Simulation summary

When SnGe5 [P3m1] is calculated with r2SCAN, the lattice constant a is 4.126 Å, the lattice constant c is 10.12 Å, the density is 5.366 g/cm³, the mean distance to the nearest neighbour is 2.486 Å, the shortest distance from Sn to its first shell of neighbours is 2.578 Å and the longest distance from Sn to its first shell of neighbours is 2.650 Å. We ran HSE06 on FrKAg2Te2 [P-3m1] and found that its lattice constant a is 4.837 Å, its lattice constant c is 10.64 Å, its density is 5.647 g/cm³ and its mean distance to the nearest neighbour is 3.145 Å. When FeSi [Pm-3m] (+2% biaxial strain in the (111) plane) is calculated with r2SCAN, the lattice constant a is 2.748 Å, the density is 6.720 g/cm³, the mean distance to the nearest neighbour is 2.323 Å, the shortest distance from Si to its first shell of neighbours is 2.323 Å, the longest distance from Si to its first shell of neighbours is 2.399 Å and the strain normal to the (111) plane is -1.633 %. As measured, FeSi (Pm-3m) has a = 2.77 Å (film, X-ray diffraction). As measured, unstrained FeSi (FeSi type, P213) has a density of 6.171 g/cm³ (X-ray). When LaAg5 [F-43m] is calculated with r2SCAN, the lattice constant a is 7.890 Å, the density is 9.172 g/cm³ and the mean distance to the nearest neighbour is 2.935 Å. We ran r2SCAN on chalcopyrite CuInSe2 [I-42d] and found that its lattice constant a is 5.804 Å, its lattice constant c is 11.67 Å, its density is 5.681 g/cm³, its mean distance to the nearest neighbour is 2.472 Å and its shortest distance from Cu to another atom is 2.423 Å. Measurements on it find a = 5.8, c = 11.5 Å (chalcopyrite) and a density of 5.89 g/cm³ (chalcopyrite). When MnAlSi [I4mm] is calculated with PBEsol, the lattice constant a is 3.000 Å, the lattice constant c is 7.932 Å, the density is 5.118 g/cm³ and the mean distance to the nearest neighbour is 2.431 Å. When InFeF6 [P-1] is calculated with HSE06 (remark: doubtful: two programs disagree under PBEsol), the lattice constant a is 5.468 Å and the lattice constant b is 5.468 Å. We ran r2SCAN on palladium diantimonide (PdSb2) [Pnnm] and found that its lattice constant a is 5.357 Å, its lattice constant b is 6.580 Å, its lattice constant c is 4.073 Å, its density is 8.094 g/cm³ and its mean distance to the nearest neighbour is 2.662 Å. When PdSb2 (pyrite, Pa-3) is measured, the density is 8.625 g/cm³ (298 K). When TiAs2S6 [R3] (-1.5% biaxial strain in the (0001) plane) is calculated with HSE06+D3, the lattice constant a is 6.096 Å, the lattice constant c is 19.92 Å, the density is 3.030 g/cm³, the mean distance to the nearest neighbour is 2.185 Å, the shortest distance from As to its first shell of neighbours is 2.154 Å and the longest distance from As to its first shell of neighbours is 2.345 Å. We ran PBEsol on RbO2F2 [C2/m] and found that its lattice constant a is 6.684 Å, its lattice constant b is 4.401 Å, its lattice constant c is 6.940 Å, its density is 2.529 g/cm³, its mean distance to the nearest neighbour is 1.810 Å and its β of the conventional cell is 90.02 °. We ran HSE06 on cubic double perovskite strontium aluminum tantalate and found that its lattice constant a is 7.785 Å, its density is 6.747 g/cm³ and its mean distance to the nearest neighbour is 2.089 Å. Experiment gives it a = 7.795 Å (polycrystal). We ran PBEsol on AgCuO2 [C2/m] and found that its lattice constant a is 6.220 Å, its lattice constant b is 2.792 Å, its lattice constant c is 5.801 Å, its density is 7.118 g/cm³, its mean distance to the nearest neighbour is 1.922 Å and its β of the conventional cell is 109.6 °. Experimentally, it has a = 6.076, b = 2.809, c = 5.873 Å (neutron powder diffraction, on the paper's own axes). When Sr4CdHgAs4 [Cm] (-0.5% biaxial strain in the (001) plane) is calculated with HSE06, the lattice constant a is 16.88 Å, the lattice constant b is 4.440 Å, the lattice constant c is 7.702 Å, the density is 5.542 g/cm³, the mean distance to the nearest neighbour is 2.881 Å and the shortest distance from Cd to its first shell of neighbours is 2.689 Å. When Y3PdAl3Si2 [P-62m] is calculated with r2SCAN, the lattice constant a is 6.873 Å, the lattice constant c is 4.263 Å, the density is 4.859 g/cm³ and the mean distance to the nearest neighbour is 2.747 Å. When wolframite-type scandium tantalate (-3% uniaxial strain along [010]) is calculated with r2SCAN, the lattice constant a is 4.876 Å, the lattice constant b is 5.519 Å, the lattice constant c is 5.125 Å, the density is 6.985 g/cm³, the mean distance to the nearest neighbour is 1.950 Å and the shortest distance from Sc to its first shell of neighbours is 2.076 Å. When ordered Sc0.5In0.5N [I41/amd] is calculated with r2SCAN, the lattice constant a is 4.604 Å, the lattice constant c is 9.136 Å, the density is 6.440 g/cm³, the mean distance to the nearest neighbour is 2.249 Å, the shortest distance from In to its first shell of neighbours is 2.303 Å and the longest distance from In to its first shell of neighbours is 2.337 Å. We ran r2SCAN on AgSnGaF6 [P312] (-2% biaxial strain in the (11-20) plane) and found that its lattice constant a is 5.670 Å, its lattice constant c is 4.739 Å, its density is 5.022 g/cm³, its mean distance to the nearest neighbour is 1.995 Å, its shortest distance from Ga to its first shell of neighbours is 1.872 Å and its longest distance from Ga to its first shell of neighbours is 1.942 Å. When AgAlSe2O8 [C2/m] is calculated with HSE06, the lattice constant a is 8.235 Å, the lattice constant b is 5.300 Å, the lattice constant c is 7.606 Å, the density is 4.211 g/cm³, the mean distance to the nearest neighbour is 1.709 Å and the β of the conventional cell is 88.33 °. We ran r2SCAN on NiAs-type AlAs [P63/mmc] (+1% uniaxial strain along [0001]) and found that its lattice constant a is 3.750 Å, its lattice constant c is 5.961 Å, its density is 4.663 g/cm³, its mean distance to the nearest neighbour is 2.628 Å, its shortest distance from Al to its first shell of neighbours is 2.628 Å and its longest distance from Al to its first shell of neighbours is 2.628 Å. Experiment gives unstrained AlAs (F-43m) a density of 3.79 g/cm³ (298 K). When silicon carbide (SiC) [P-6m2] (at 3 GPa) is calculated with r2SCAN+rVV10, the lattice constant a is 3.068 Å, the lattice constant c is 6.350 Å, the density is 2.572 g/cm³, the mean distance to the nearest neighbour is 1.771 Å, the shortest distance from Si to its first shell of neighbours is 1.771 Å and the longest distance from Si to its first shell of neighbours is 1.771 Å. Measurements on SiC (phase not stated) at ambient pressure find a density of 3160 kg/m³ (293 K, high purity). When MgLaNi2Ga2 [C2/m] is calculated with r2SCAN, the lattice constant a is 7.269 Å, the lattice constant b is 4.197 Å, the lattice constant c is 7.087 Å, the density is 6.452 g/cm³, the mean distance to the nearest neighbour is 2.603 Å and the mean distance from La to its 14 nearest neighbours is 3.384 Å. We ran r2SCAN on In4SnO8 [C2/m] and found that its lattice constant a is 13.21 Å, its lattice constant b is 3.337 Å, its lattice constant c is 10.35 Å, its density is 6.268 g/cm³, its mean distance to the nearest neighbour is 2.052 Å and its β of the conventional cell is 125.0 °. We ran r2SCAN on Sc3CuIn3Si2 [P-62m] and found that its lattice constant a is 7.077 Å, its lattice constant c is 3.977 Å, its density is 5.765 g/cm³ and its mean distance to the nearest neighbour is 2.738 Å. When MgAl5 [P1] is calculated with PBEsol, the lattice constant a is 2.903 Å, the lattice constant b is 5.500 Å, the lattice constant c is 6.948 Å, the density is 2.566 g/cm³ and the mean distance to the nearest neighbour is 2.825 Å. We ran rVV10 on fluorine (F) [P21/c] (remark: doubtful) and found that its lattice constant a is 3.650 Å and its lattice constant b is 3.152 Å. When PbSn2ZnS4 [Cm] (-3% biaxial strain in the (100) plane) is calculated with r2SCAN, the lattice constant a is 16.09 Å, the lattice constant b is 3.852 Å, the lattice constant c is 6.692 Å, the density is 5.295 g/cm³, the mean distance to the nearest neighbour is 2.475 Å and the shortest distance from Pb to its first shell of neighbours is 2.705 Å. We ran r2SCAN on nickel nitride (Ni3N) [P6322] and found that its lattice constant a is 4.573 Å, its lattice constant c is 4.240 Å, its density is 8.221 g/cm³ and its mean distance to the nearest neighbour is 1.865 Å. Measurements on it find a = 4.622, c = 4.306 Å. Measurements on Ni3N (hexagonal, P6322) find a density of 7.66 g/cm³. When Mg4SSe2Te [P-4m2] (+1.6% uniaxial strain along [110]) is calculated with r2SCAN, the lattice constant a is 4.294 Å, the lattice constant c is 11.75 Å, the density is 3.179 g/cm³, the mean distance to the nearest neighbour is 2.572 Å, the shortest distance from Se to its first shell of neighbours is 2.582 Å and the longest distance from Se to its first shell of neighbours is 2.592 Å. When Cd2Hg2ZnS5 [Cm] is calculated with r2SCAN, the lattice constant a is 13.58 Å, the lattice constant b is 4.082 Å, the lattice constant c is 10.05 Å, the density is 5.814 g/cm³, the mean distance to the nearest neighbour is 2.464 Å and the β of the conventional cell is 119.2 °. We ran HSE06 on Cd5ZnSSe5 [R3] and found that its lattice constant a is 7.386 Å, its lattice constant c is 20.85 Å, its density is 5.333 g/cm³, its mean distance to the nearest neighbour is 2.535 Å, its shortest distance from Cd to its first shell of neighbours is 2.538 Å and its longest distance from Cd to its first shell of neighbours is 2.666 Å. We ran r2SCAN on Ge5Si [P3m1] (+0.8% uniaxial strain along [0001]) and found that its lattice constant a is 3.977 Å, its lattice constant c is 9.822 Å, its density is 4.829 g/cm³, its mean distance to the nearest neighbour is 2.431 Å, its shortest distance from Ge to its first shell of neighbours is 2.411 Å and its longest distance from Ge to its first shell of neighbours is 2.473 Å. When Ga2PbBr6 [R3] is calculated with HSE06+D3, the lattice constant a is 6.995 Å, the lattice constant c is 22.75 Å, the density is 4.269 g/cm³ and the mean distance to the nearest neighbour is 2.472 Å.